Computed values

hexagonal C6 Nb5 Ta1 in P-6, hexagonal, +2% biaxial strain in the (0001) plane by DFT (r2SCAN) => cell volume per atom 13 Å3/atom
nickel by rSCAN => magnetic moment per atom 0.7 μB per atom; vs measured: saturation moment per atom 0.6 μB (fcc)
Fe2Co3Ni3 in R-3m by DFT-PBEsol => DOS within ~0.2 eV of E$_F$ 1.479 states/eV per atom, degree of spin polarisation around E$_F$ -78.50 %, largest atomic spin magnetic moment 2.692 μ_B
rhombohedral C3 N1 Ti4 in R-3m, rhombohedral by DFT (r2SCAN) => DOS within ~0.2 eV of E$_F$ 0.194 states/eV per atom
orthorhombic zinc selenite in Pbca, orthorhombic, +1.5% uniaxial strain along [100] by PET-OMat-S (machine-learned potential) => cell volume per atom 14 Å3/atom; vs measured: unstrained ZnSeO3 (Pbca): volume 13.40 Å³/atom (diffraction)
indium(III) nitride, +1.2% biaxial strain in the (0001) plane by DFT-PBE => lowest ω$_{opt}$(Γ) (< 0 if imaginary) 86.14 1/cm
tetragonal O6 Sn1 W1 Yb1 in P4mm, tetragonal, at 9 GPa by DFT (LDA) (remark: doubtful) => DOS within ~0.2 eV of E$_F$ 0.683 states/eV per atom
monoclinic Cu4 Ni1 in C2/m, monoclinic, +1% biaxial strain in the (100) plane, other dimensions held by DFT (LDA) => average nearest-neighbor distance 2.470 Å, shortest Ni–neighbor distance in the first coordination shell 2.467 Å, d$_{max}$ from Ni to its first coordination shell 2.501 Å
tetragonal PTO in P4mm, tetragonal, +0.8% uniaxial strain along [110] by DFT-PBEsol => unit-cell edge length a 3.893 Å, unit cell dimension c 4.139 Å, calculated density 8.021 g/cm³, average nearest-neighbor distance 2.004 Å, shortest O–neighbor distance in the first coordination shell 1.780 Å, d$_{max}$ from O to its first coordination shell 1.973 Å; vs measured: unstrained PbTiO3 (P4mm): density 7.72 g/cm³ (ceramic); unstrained PbTiO3 (tetragonal perovskite, P4mm): a = 3.902, c = 4.156 Å (single crystal, 298 K, neutron diffraction)
dhcp Mg in P63/mmc by revTPSS (remark: doubtful) => avg. Fermi velocity v$_F$ 8.637 10⁵ m/s
cubic BaSnO3 in Pm-3m by DFT (r2SCAN) => cell volume per atom 14 Å3/atom; vs measured: volume 13.87 Å³/atom (diffraction)
trigonal Ga1 In2 P3 in P3m1, trigonal, on the lattice of In2GaAs3 by hybrid DFT (HSE06) => calculated band gap 0.4 eV
tetragonal Al2 As1 In1 P2 in I-4m2, tetragonal by DFT (r2SCAN) => enthalpy of formation -0.6 eV/atom
TiSi2O6 in C222, +1.5% biaxial strain in the (001) plane by DFT-PBEsol => d$_{max}$ from Ti to its first coordination shell 1.805 Å, strain perpendicular to the (001) plane -1.890 %
Hf3ZrO8 in Amm2 by optB88-vdW => calculated band gap 4.5 eV
tetragonal Cd1 Hg6 Li1 in P4/mmm, tetragonal by optB86b-vdW => enthalpy of formation -0.1 eV/atom
Cs2Au2Br3Cl3 in Fmm2, -3.6% biaxial strain in the (100) plane, other dimensions held by DFT-PBE (remark: doubtful) => average nearest-neighbor distance 2.716 Å, shortest Au–neighbor distance in the first coordination shell 2.363 Å, d$_{max}$ from Au to its first coordination shell 2.558 Å
wurtzite aluminum arsenide in P6$_3$mc, hexagonal, +3% biaxial strain in the (0001) plane, other dimensions held by GFN1-xTB (tight binding) (remark: without LO-TO splitting) => top zone-centre optical mode 321 1/cm; vs measured: unstrained AlAs (zinc blende, F-43m): highest zone-centre phonon 363 cm⁻¹ (Raman)
monoclinic ordered GeS$_{0.5}$Te$_{0.5}$ in Cm, monoclinic, +2.4% uniaxial strain along [100] by DFT-PBE => conduction-band effective mass 0.19 m0
PdAu3Ag in P3m1 by DFT (r2SCAN) => enthalpy of formation 0.1 eV/atom
TaNbO5 in Pm, at 6 GPa by LAK => calculated minimum direct band gap 3.314 eV
hexagonal Pb1 Se2 Ta1 in P-6m2, hexagonal, at 1 GPa by DFT-PBEsol => cell volume per atom 23 Å3/atom; vs measured: Pb1 Se2 Ta1 (P-6m2) at ambient pressure: volume 23.96 Å³/atom (diffraction)
NbWMo2S8 in P3m1 by GFN1-xTB (tight binding) => G$_{VRH}$ 22.65 GPa, Hill Young's modulus E$_H$ 59.88 GPa, elastic stiffness coefficient c$_{11}$ 154.8 GPa, elastic stiffness coefficient c$_{12}$ 40.22 GPa, elastic stiffness coefficient c$_{13}$ 12.89 GPa, elastic stiffness coefficient c$_{33}$ 89.39 GPa
rhombohedral C2 Cr1 Ta1 in R-3m, rhombohedral, spins ferromagnetic by DFT-PBEsol => DOS within ~0.4 eV of E$_F$ 0.564 states/eV per atom, degree of spin polarisation around E$_F$ 33.30 %, largest atomic spin magnetic moment 1.710 μ_B